First-principles data

crystal; space group; case; functional; remark; result; expt.
C₂TaV₂; #5; -; DFT-r2SCAN; -; volume 11.1 Å³ per atom; -
Bi₂NbO₅; #3; -; r2SCAN+rVV10; -; volume 15.2 Å³ per atom; -
F₂₃H₆Li₆O₃V₃Zn; #146; start: r²SCAN; G0W0 from r2SCAN; -; "least direct gap by G0W0 from r2SCAN 9.15 eV; excess of the least direct gap over the band gap by G0W0 from r2SCAN 0.00 eV"; -
(100)-oriented C₆Mn₂₀V₃ surface; #139; -; DFT-r2SCAN; -; surface energy 2.11 J/m²; -
MnGa(AsO4)2; C2; -; DFT-HSE06; -; net moment 0.33 μB per atom; -
(11-1)-oriented CaGeMnO₆Sr surface; #7; -; DFT-r2SCAN; -; surface energy 1.24 J/m²; -
Al₂Co₅Te₃; #164; -; r2SCAN+rVV10; the magnetic order is undecided; "largest atomic moment 2.12 μB; magnetisation 0.20 T; size of the spin polarisation at Fermi level 10 %; lead of parallel spins over the best other order 0.0 meV per magnetic atom"; -
Ni2NbO5; P2; -; r2SCAN+U; -; "density 5.57 g/cm³; energy above competing phases 38 meV/atom"; -
Cu3HgS8; R-3; (10-11) surface; r2SCAN+rVV10; -; surface energy 0.46 J/m²; -
WIr3Si4; R3; -; DFT-r2SCAN; -; net moment 0.00 μB per atom; -
C₂Mn₃MoSi₂; #156; -; DFT-r2SCAN; -; "shear modulus 94 GPa; Young's modulus 244 GPa"; -
LuGa3O6; R3; -; DFT-r2SCAN; -; energy of formation -2.46 eV per atom; -
BeF₄Li₂; #62; -; r2SCAN+rVV10; -; energy of formation -3.36 eV per atom; BeF4Li2 (R-3): formation enthalpy -3.365 eV/atom (298 K, Kubaschewski's thermochemical tables)
Ca4SnBi4; P212121; -; DFT-r2SCAN; -; volume 32.7 Å³ per atom; -
Ag₂FeO₄; #70; -; DFT-r2SCAN; -; "largest atomic moment 1.22 μB; magnetisation 0.00 T; lead of parallel spins over the best other order -25 meV per magnetic atom"; -
cubic CoLaO₃; #221; -; DFT-r2SCAN; -; bulk modulus 218 GPa; CoLaO3 (R-3c): bulk modulus 122 GPa (295 K, lattice parameters under high pressure)
O₅Ti₂Zn₂; #8; -; r2SCAN+U; the magnetic order is undecided; "largest atomic moment 0.59 μB; magnetisation 0.00 T; size of the spin polarisation at Fermi level 2 %; lead of parallel spins over the best other order -1 meV per magnetic atom"; -
wurtzite HgTe; -; -; r2SCAN+rVV10; -; calculated band gap 0.00 eV; HgTe (phase not stated): band gap 0.0 eV (zero-gap material)
MnN₂Sc; #141; -; DFT-r2SCAN; -; "density 5.02 g/cm³; energy above competing phases 44 meV/atom; cohesive energy 5.55 eV/atom"; -
AlTi4N3; P63/mmc; -; DFT-r2SCAN; -; volume 11.2 Å³ per atom; volume 11.33 Å³/atom (diffraction)
MnGe; P6/mmm; (0001) surface; DFT-r2SCAN; -; surface energy 1.47 J/m²; -
BRu; #194; -; DFT-r2SCAN; -; volume 10.1 Å³ per atom; -
MoOTa; #31; -; DFT-r2SCAN; -; "density 11.84 g/cm³; energy above competing phases 249 meV/atom; cohesive energy 6.77 eV/atom; states at Fermi level 0.48 per eV per atom"; -
Au₂O₅Ru; #74; -; DFT-r2SCAN; -; "density 8.24 g/cm³; energy above competing phases 37 meV/atom; cohesive energy 3.92 eV/atom; states at Fermi level 0.07 per eV per atom"; -
Pb2ScRuO6; C2/m; -; DFT-r2SCAN; -; energy of formation -1.87 eV per atom; -
CdTe; #204; -; DD-RSH-CAM with spin-orbit coupling; -; calculated excess of the least direct gap over the band gap by DD-RSH-CAM 0.00 eV; -
O₆Ti₂V; #14; -; r2SCAN+U; the magnetic order is undecided; net moment 0.11 μB per atom; -
SiSn₅; #12; -; DFT-r2SCAN; -; net moment 0.00 μB per atom; -
(01-12)-oriented Cl₆HgRe surface; #148; -; r2SCAN+rVV10; -; ionization potential 6.87 eV; -
ScCr2As3; R3m; -; r2SCAN+rVV10; -; "density 5.82 g/cm³; cohesive energy 4.26 eV/atom; states at Fermi level 0.19 per eV per atom"; -
La3RuPb; P63/mmc; -; DFT-r2SCAN; -; volume 30.2 Å³ per atom; -
calcite-type AlBO₃; -; -; DFT-r2SCAN; -; volume 7.9 Å³ per atom; volume 7.91 Å³/atom (diffraction)